CuPtRhTi (Pmmm) by PBEsol => volume 13.6 Å³ per atom
InGeP (P63mc) by PBEsol => volume 21.0 Å³ per atom
HfTa3O8 (I4/mmm) by r2SCAN => volume 10.4 Å³ per atom
TiSe2 (P63mc), under biaxial strain of -1% in the (0001) plane by rev-vdW-DF2 => volume 21.6 Å³ per atom [observed: unstrained TiSe2 (P-3m1): volume 21.60 Å³/atom (diffraction)]
Hf3Ba4Se10 (I4/mmm) by r2SCAN => volume 29.5 Å³ per atom
simple cubic BiBaO3 by TM => volume 16.8 Å³ per atom [observed: BiBaO3 (C2/m): volume 16.35 Å³/atom (diffraction)]
Hg3Bi2S2Cl8 (C2/m) by SevenNet-l3i5+D3(BJ) (machine-learned potential) => volume 26.7 Å³ per atom [observed: volume 26.40 Å³/atom (293 K, diffraction)]
BiInS2 (C2/m) by r2SCAN => volume 26.0 Å³ per atom
CuMo3 (Pm-3n) by PET-OMat-S (machine-learned potential) => volume 14.9 Å³ per atom
ULi2O4 (I4/mmm) by SevenNet-0 (machine-learned potential) => volume 14.2 Å³ per atom [observed: ULi2O4 (Pnma): volume 11.73 Å³/atom (diffraction)]
Al2In3PSb4 (Cm) by r2SCAN => volume 30.5 Å³ per atom
Ti5MoCu2 (I4/mmm) by PBEsol => volume 14.9 Å³ per atom
Au2Nb (P6/mmm), under biaxial strain of +2% in the (0001) plane by r2SCAN => volume 17.8 Å³ per atom [observed: unstrained Au2Nb (P6/mmm): volume 16.89 Å³/atom (diffraction)]
Rh4CuAl5 (P4/mmm), +1.2% biaxial strain in the (001) plane by r2SCAN => volume 13.3 Å³ per atom
Al2Ag3Ni2Nb (P3m1) by PET-OMat-S (machine-learned potential) => volume 15.8 Å³ per atom
C4H10Cl2N10Zn (C2/c), pressurized to 4 GPa by r2SCAN+rVV10 => volume 9.1 Å³ per atom [observed: C4H10Cl2N10Zn (C2/c) at ambient pressure: volume 11.06 Å³/atom (120 K, diffraction)]
AuCr3 (Cmmm) by SevenNet-0 (machine-learned potential) (remark: not the ground state) => volume 13.1 Å³ per atom
Pt2Mo (Immm), pressurized to 12 GPa by PBEsol => volume 14.3 Å³ per atom [observed: Pt2Mo (Immm) at ambient pressure: volume 15.06 Å³/atom (diffraction)]
MoBiN3 (Ama2), +1% uniaxial strain parallel to [100] by PBEsol => volume 15.4 Å³ per atom
ZrRb2I3Br3 (R-3m), pressurized to 3 GPa by HSE06 => volume 34.4 Å³ per atom
AuNi (R-3m) by PBEsol => volume 14.1 Å³ per atom
Al8N4AsP3 (Cm) by PET-OMAD-S (machine-learned potential) => volume 14.7 Å³ per atom
TaTi4C5 (I4/m), pressurized to 5 GPa by r2SCAN+SOC => volume 10.2 Å³ per atom
C28H24N2O4S4 (P-1), pressurized to 0.5 GPa by rVV10 (remark: doubtful: the cell isn't fully relaxed) => volume 9.7 Å³ per atom [observed: C28H24N2O4S4 (P-1) at ambient pressure: volume 10.78 Å³/atom (296 K, diffraction)]
In3S4 (Fd-3m) by PBEsol => volume 23.8 Å³ per atom [observed: volume 22.02 Å³/atom (diffraction)]
Cu8Ge (I4/mmm) by r2SCAN => volume 11.9 Å³ per atom
Pb8AgCuAu2Ni4 (C2/m), pressurized to 3 GPa by MACE-MPA-0 (machine-learned potential) => volume 21.3 Å³ per atom
Sc3CuO (Cmcm), at 1.5 GPa by PBEsol => volume 15.4 Å³ per atom
Sc4AgNi2Hg (R-3m) by HISS => volume 18.3 Å³ per atom
VF3 (Pm-3m) by PBEsol => volume 14.1 Å³ per atom [observed: VF3 (R-3c): volume 12.95 Å³/atom (diffraction)]
SnCdO3 (R-3c), under biaxial strain of +2% in the (0001) plane by r2SCAN => volume 12.7 Å³ per atom
Bi4Ni3PdZr3 (Pm) by PBEsol => volume 20.2 Å³ per atom